Calculated properties

crystal  symmetry  system  experimental value  functional  volume [Å³/atom]
intermetallic Ti4Zn  I4/mmm, tetragonal  -  -  r²SCAN  16.6
aluminum oxide Al2O3  Cmc21, orthorhombic  biaxially strained by +2% in the (001) plane  unstrained Al2O3 (R-3c): volume = 8.47 Å³/atom (diffraction)  r²SCAN  13.5